NiAs-type AlP was studied in SCAN, where its density of states within about 0.4 eV of the Fermi level equals 0.156 states/eV per atom.
Within hybrid DFT (HSE06), Ti5Co in P4/mmm is found to have a spin polarisation near the Fermi level of 3.28 % and a largest spin moment on one atom of 1.638 μB.
Within GFN1-xTB (tight binding), B₅P₂As₂Sb in Imm2 is found to have a volume of 13 Å³/atom.
Within DFT (PBEsol), RbO₄Cl in I4̄2m is found to have a lowest optical phonon at the zone centre (negative if imaginary) of 37.89 cm⁻¹.
ScSbSe in P4/nmm (ε_[001] = +4.5%, uniaxial) was studied in hybrid DFT (HSE06), where its volume equals 25 Å³/atom.
Within DFT (LDA), RhInBr₆ in C2 (remark: without LO-TO splitting) is found to have a highest zone-center phonon of 272 cm-1.
Within hybrid DFT (HSE06), Li₂SiSe₃ in Imm2 (remark: without LO-TO splitting) is found to have a highest zone-center phonon of 487 cm-1.
ordered Hf₀.₅Ti₀.₅NiW in Imm2 was studied in vdW-DF2 (remark: doubtful: it includes the strain energy of another functional's geometry), where its energy of mixing from HfTiNi4 and HfTiW4 in the F-43m structure equals 132.5 meV/atom.
Within WC, SrCo2O3 in Cmmm (remark: doubtful) is found to have a magnetic moment of 0.6 μB/atom.
Within hybrid DFT (HSE06), InAl₂N₃ in P3m1 (pressurized to 1.5 GPa) is found to have a calculated smallest direct gap of 2.347 eV.
Ga4B2As3Sb3 in P3m1 was studied in hybrid DFT (HSE06), where its formation energy equals 0.1 eV/atom.
In experiments on unstrained MgWO4 (P2/c), the band gap is 4.95 eV (77 K, excitation threshold of thermally stimulated luminescence). huanzalaite (MgWO₄) (ε_biax = +1% in the (001) plane) was studied in hybrid DFT (HSE06), where its calculated smallest direct gap equals 5.020 eV, its energy relative to the unstrained cell equals 1.667 meV/atom and its mean in-plane stress, positive in tension equals 2.422 GPa.